Li2NiW2O8 (P-1, triclinic) was studied in PET-OMat-S (machine-learned potential), where its V/N equals 10.8 Å3/atom. Experimentally, Li2NiW2O8 (P-1) has a volume of 10.34 Å³/atom (diffraction). Within GW (G₀W₀@PBEsol), zinc-blende AlP (F-43m, cubic) (using the GaP cell parameters) is found to have a theoretical band gap E_g of 2.35 eV. When unstrained AlP (F-43m) is measured, the band gap is 2.45 eV (300 K). Within PBE, TaCd3 (Pm-3m, cubic) (-0.5% biaxial strain parallel to (001)) is found to have a density of states N(E) averaged over approximately E_F ± 0.2 eV of 0.390 states/eV per atom, a mean Fermi velocity ⟨v_F⟩ of 5.106 10⁵ m/s, a ΔE vs. the undeformed cell of 0.585 meV/atom and an average in-plane stress (tensile positive) of -0.710 GPa. TiMo2Si2C5 (R3m, rhombohedral) (+4.5% uniaxial strain parallel to [1-100]) was studied in SevenNet-0 (machine-learned potential), where its V/N equals 12.0 Å3/atom. hexagonal MoP was studied in AM05, where its density of states N(E) averaged over approximately E_F ± 0.2 eV equals 0.378 states/eV per atom and its mean Fermi velocity ⟨v_F⟩ equals 6.396 10⁵ m/s. In2TeSe (R3m, rhombohedral) (under 4 GPa pressure) was studied in r²SCAN+D3(BJ), where its V/N equals 29.2 Å3/atom. A two-dimensional structure of BiSbSTe2 was studied in PBE+SOC (remark: doubtful), where its EA equals 5.27 eV. A two-dimensional structure of AuCl (using the AuBr cell parameters) was studied in LDA, where its theoretical minimum direct band gap equals 2.033 eV. delafossite AgAlO2 (R-3m) was studied in HSEsol, where its theoretical band gap E_g equals 2.70 eV. In experiments on it, the optical gap is 3.6 eV (powder, diffuse reflectance). Within PBEsol, a two-dimensional structure of MoSTe (remark: doubtful) is found to have an E_vac − E_VBM of 4.40 eV. Within PET-MAD-S 1.6 (machine-learned potential), Sr3Ti2ZrO9 (P4/mmm, tetragonal) (under 8 GPa pressure) is found to have a V/N of 12.2 Å3/atom. β-CoAl (+1.5% uniaxial strain parallel to [001]) was studied in PBEsol, where its density of states N(E) averaged over approximately E_F ± 0.2 eV equals 0.419 states/eV per atom, its ΔE vs. the undeformed cell equals 1.857 meV/atom and its uniaxial tensile stress (negative in compression) equals 3.155 GPa.